Calculated properties

3R-MoS2 (space group R3m), sheet, 4 layers / PET-OMat-S+D3(BJ) (machine-learned potential) / cleavage energy Ecl 0.47 J/m²
InBr3 (space group C2/m), sheet, 1 layer / LDA / conduction band minimum below the vacuum level 4.21 eV
S-phase MgCuAl2, Cd replacing Al (Cd_Al), 1 out of 16 / PET-OMAD-S (machine-learned potential) / substitution energy E_sub 0.32 eV
Ni2PAs (space group P-6m2, #187) / LDA / N(E) within ~0.2 eV of EF 0.499 states/eV per atom / Fermi velocity averaged over the Fermi surface 5.596 10⁵ m/s
MgZn3O4 (space group Pm-3m, #221) / HSE06@PBE / calculated largest Eg near the Fermi energy 2.800 eV / calculated highest occupied to lowest unoccupied eigenvalue gap 2.800 eV [experiment: Mg0.25Zn0.75O (alloy, wurtzite, P63mc): band gap 3.8 eV (film, 300 K, optical absorption)]
romarchite (tin(II) oxide) / PBE+D3(BJ) / formation energy from the elements -1.35 eV/atom [experiment: formation enthalpy -285.8 kJ/mol (romarchite)]
K2CdSiSe4 (space group I-4, #82), Li replacing Cd (Li_Cd), 1 out of 4 / PBE / unit-cell edge length a 7.468 Å / c 8.864 Å / average nearest-neighbor distance at the 4-coordinate dopant site 2.548 Å / relative change in volume per atom -0.898 %
W4Mo (space group R-3m, #166), (0001) surface, 13.7 Å thick film / PBE (remark: doubtful: it includes the strain energy of another functional's geometry) / surface formation energy 3.59 J/m²